Simulation summary

With r2SCAN+rVV10, we obtain for trigonal Mg$_2$GaTe$_2$I$_3$ (space group P3m1) a net magnetization of 0.00 μB/atom.
Calculations on rhombohedral ZrGeF$_6$ (space group R3) with r2SCAN meta-GGA yield a volume of 16.9 Å³ per atom.
Calculations on orthorhombic LiSrAs (space group Pnma) with r2SCAN meta-GGA yield an electron effective mass of 0.50 mₑ.
Calculations on Ni3In2Se2 (space group R-3m) with r2SCAN+rVV10 yield a volume of 16.8 Å³ per atom.
With r2SCAN meta-GGA, we obtain for rhombohedral LiSb(CO$_3$)$_2$ (space group R-3) an electronic part of the relative permittivity at the r²SCAN level of 3.90.
Calculations on cubic PtHg$_4$ (space group Im-3m) with r2SCAN meta-GGA yield a ρ(300 K) of 20.7 μΩ-cm.
With r2SCAN meta-GGA, we obtain for monoclinic Ba$_4$Ir$_4$B$_3$ (space group Cm) a net magnetization of 0.00 μB/atom.
With HSE06 hybrid DFT, we obtain for Cs2RbGaF6 (space group Fm-3m) a theoretical band-gap energy of 8.50 eV.
Calculations on scheelite-type sodium pertechnetate (space group I4$_1$/a) with r2SCAN meta-GGA (remark: without LO-TO splitting) yield a maximum zone-center phonon frequency (no LO-TO splitting) of 941 cm^-1.
With DFT (PBEsol), we obtain for hexagonal Hf$_3$Ta$_3$SiAs$_2$ (space group P-62m) a volume of 17.3 Å³ per atom.
With r2SCAN meta-GGA, we obtain for hexagonal Ba$_3$Pt$_3$Si (space group P-62m) a volume of 31.5 Å³ per atom.
With r2SCAN+rVV10, we obtain for Cs2AgBiCl6 double perovskite (space group Fm-3m) a net magnetization of 0.00 μB/atom.
With r2SCAN+rVV10, we obtain for orthorhombic MoSb$_2$O$_6$ (space group Fmm2) a theoretical band-gap energy of 2.27 eV.
Calculations on orthorhombic RbSrPSe$_2$S$_2$ (space group Pnma) with r2SCAN+rVV10 yield an energy relative to competing phases of 2 meV per atom.
Calculations on orthorhombic ThMn$_2$AlSi$_2$ (space group Cmmm) with r2SCAN, from the Fermi surface yield a ⟨ω$_p$⟩ of 2.74 eV.
With r2SCAN+rVV10, we obtain for MgIn2Te4 (space group I-42m) a mass per unit volume of 5.17 g/cm^3, an energy relative to competing phases of -7 meV per atom and an E$_{coh}$ of 3.05 eV/atom. When it is measured, the density is 5.39 g/cm³ (β-Cu2HgI4 type).
Calculations on monoclinic Li$_2$P$_2$S$_6$ (space group C2/m) with r2SCAN+D4 yield a volume of 20.5 Å³ per atom. In experiments on it, the volume is 20.67 Å³/atom (diffraction).
Calculations on tetragonal Tc$_2$BeSi$_2$ (space group I4/mmm) with isotropic Eliashberg theory in r2SCAN yield an isotropic Eliashberg T$_c$ of 19.2 K.
With DFT (PBEsol), we obtain for SrTl3 (space group Pm-3m) (compare: mixture) a V$_{PBEsol}$ of 29.01 Å³ per atom and an E$_{form}$ at the PBEsol level of -0.295 eV/atom.
Calculations on trigonal Mg$_5$CuSn$_3$ (space group P3m1) with r2SCAN, for the best-conducting or the mean polarisation yield a lowest plasmon energy ħω_p (highest-conductivity or averaged polarization) of 1.13 eV.
Calculations on vacancy-ordered double perovskite thallium zirconium chloride (space group Fm-3m) with r2SCAN, averaged at 300 K yield a ⟨m$_h$*⟩ of 1.90 mₑ.
Calculations on monoclinic SrS$_4$O$_{13}$ (space group C2/c) with HSE06 hybrid DFT yield a theoretical band-gap energy of 6.96 eV.
Calculations on monoclinic sodium tetrachloropalladate (space group C2/m) with r2SCAN+rVV10 yield a volume of 23.2 Å³ per atom. Experiment gives Na2PdCl4 (P4/ncc) a volume of 24.56 Å³/atom (diffraction).
Calculations on ScOsB2 (space group Pnma) with r2SCAN meta-GGA yield a net magnetization of 0.00 μB/atom.